Simulation summary

| compound | space group | case | method | remark | result |
|---|---|---|---|---|---|
| Cd8HgAg15Ge7BSe32 | P1 | (0 1 1) face | r2SCAN meta-GGA | may be polar | surface energy σ 0.32 J/m² |
| Nb3S4 | P6_3/m | - | r2SCAN meta-GGA | - | modulus of rigidity 52 GPa; tensile modulus 133 GPa |
| MoAl7Ag8F32 | P-1 | - | r2SCAN meta-GGA | - | enthalpy of formation -2.85 eV atom⁻¹ |
| UTe15O48 | R-3 | (11-20) face | r2SCAN meta-GGA | may be polar | surface energy σ 1.37 J/m² |
| GaRbSe3 | C2/m | - | r2SCAN+rVV10 | - | total magnetic moment per atom 0.00 μB/atom |
| NiZr8As4Te8 | R-3m | compare: mixture | DFT-LDA | - | calculated Kohn–Sham gap in the local-density approximation (LDA) 0.00 eV |
| Ba2SiTe4 | P21/m | (010) surface | r2SCAN+rVV10 | - | surface energy σ 0.36 J/m² |
| InGa3Te4 | Pm | - | r2SCAN+rVV10 | - | density 5.45 g/cc; energy relative to competing phases 15 meV per atom; cohesive energy E_c 3.13 eV atom⁻¹ |
| Li12CH16 | I-43m | - | r2SCAN meta-GGA | - | calculated minimum direct band gap 3.31 eV |
| Y10Ga2TeS7 | Pm | (010) surface | r2SCAN meta-GGA | - | r2SCAN-calculated energy of nondissociative adsorption of NH3 -1.03 eV |
| TiV9O25 | P-1 | - | HSE06 hybrid DFT | - | mean atomic volume 14.1 Å³ per atom |
| Sr3SnSe2S2 | P31 | - | r2SCAN+rVV10 | - | enthalpy of formation -1.94 eV atom⁻¹ |
| ZnCaC4 | P6/mmm | - | r2SCAN+rVV10 | - | bulk modulus B_0 100 GPa |
| Ba3VO5 | P4/mmm | - | r2SCAN meta-GGA | - | total magnetic moment per atom 0.00 μB/atom |
| Cd2GeSiP4 | I-4 | - | HSE06 hybrid DFT | - | calculated minimum direct band gap 2.08 eV |
| Sr4NaSiS4 | C2 | neutral vacancy on the S sublattice (V_S), S-rich regime | r2SCAN meta-GGA | - | E_f 4.83 eV |
| IrBa2Si3 | P6/mmm | - | r2SCAN meta-GGA | - | surface energy of the most stable facet and termination 0.53 J/m² |
| Hg2Ag3Sc | P4/mmm | - | r2SCAN meta-GGA | - | mean atomic volume 19.3 Å³ per atom |
| Cu9Mg10Si2 | Fmm2 | (0 0 1) face | r2SCAN meta-GGA | - | E_vac − E_F 4.06 eV |
| TlRhO4H2 | Pc | - | r2SCAN+rVV10 | - | modulus of rigidity 33 GPa; tensile modulus 88 GPa |
| CdGe11Te12 | P3m1 | - | r2SCAN+D4 | - | enthalpy of formation -0.07 eV atom⁻¹ |
| Nb3Sb | Pm-3n | (3 2 1) face | r2SCAN meta-GGA | - | surface energy σ 2.13 J/m² |
| Ir7Ca4As6 | Im-3m | (1 1 1) face | r2SCAN meta-GGA | on (111), next to Ir | dissociative adsorption barrier of gas-phase CH4 (r2SCAN) 0.71 eV; activation barrier E_a for CH4(ads) dissociation calculated with the r2SCAN functional 0.91 eV; energy of the CH4 dissociation transition state with the r2SCAN functional 0.71 eV |
| Sc2Mo3Si4 | Pnma | - | r2SCAN meta-GGA | - | enthalpy of formation -0.74 eV atom⁻¹ |
| Hf5O9S | Pca2_1 | - | r2SCAN meta-GGA | - | modulus of rigidity 92 GPa; tensile modulus 237 GPa |
| V2TaGe2C2 | P-3m1 | - | GGA-PBEsol | - | total magnetic moment per atom 0.00 μB/atom |
| Ga17Cs6Ge4As13 | F-43m | - | r2SCAN+rVV10 | - | mean atomic volume 24.3 Å³ per atom |
| GdBS3 | Pna2_1 | - | PBEsol ΔSCF, scaled to measurement | - | estimated lowest 4f→5d absorption energy of Ce³⁺ 3.26 eV |
| AlCu2S3 | Cc | - | r2SCAN meta-GGA | - | mean atomic volume 18.1 Å³ per atom |
| NiMgLi2 | F-43m | - | r2SCAN meta-GGA | - | modulus of rigidity 16 GPa; tensile modulus 43 GPa |
| tau4-Al3FeSi2 | Pbcn | - | HSE06 hybrid DFT | - | calculated bandgap energy 0.00 eV |
| SnNbO4 | Cm | - | r2SCAN meta-GGA | - | mean atomic volume 13.2 Å³ per atom |